First-principles data

1. MnP-type platinum silicide: PBEsol V/N 15 Å^3/atom [lab value: volume 14.95 Å³/atom (diffraction)]
2. (001) tetragonal rutile tin dioxide surface, d_slab = 4.8 Å: HSE06@PBE computed E_gap 2.0 eV [lab value: bulk SnO2 (P42/mnm): band gap 3.6 eV (bulk)]
3. (11-20) ZnGeCSe surface (space group R3m), d_slab = 7.1 Å: vdW-DF2 ionisation energy 5.1 eV
4. YAlInN3 (space group P3m1), (11-20) surface, 8.1 Å film: r2SCAN0 ionisation energy 4.9 eV
5. BaRu2P2 (space group I4/mmm), neutral P vacancy defect, relative to the pure elements, supercell of 25 atoms: PET-OMat-S (machine-learned potential) formation enthalpy 4.4 eV
6. (010) Sr2HfO4 surface (space group Pbam), d_slab = 5.2 Å: PBE0@PBE EA 1.0 eV
7. sodium hexabromorhenate, two-dimensional (2D) nanosheet: MACE-MPA-0 (machine-learned potential) formation energy per atom -1.0 eV atom⁻¹
8. LaCuPt4 (space group Cmmm): r2SCAN V/N 18 Å^3/atom
9. (010) PtPdGeSi surface (space group P2_1/m), d_slab = 3.6 Å: PBEsol surface formation energy 1.2 J m-2
10. ZnO (space group F-43m), N substituting for O, 3.7% N: HSE06 (remark: doubtful: the cells may be in different spin or electronic states, so their differences needn't come from the stated change) computed maximum gap around the Fermi energy 1.117 eV, computed energy separation between the highest filled and lowest empty states 0.762 eV, maximum local spin moment 0.427 μ_B [lab value: undoped ZnO (zinc blende, F-43m): band gap 3.27 eV]
11. indium monosulfide (space group P6_3/mmc), Sn substituting for In, substitution level 1/16: LDA (remark: doubtful: the moment doesn't fit the electron count, so bands are partly filled on this k-mesh) computed energy separation between the highest filled and lowest empty states 0.000 eV
12. ScInN2 (space group P3m1), neutral In vacancy defect (site 2 of 3), relative to the pure elements, supercell of 36 atoms: r2SCAN formation enthalpy 5.5 eV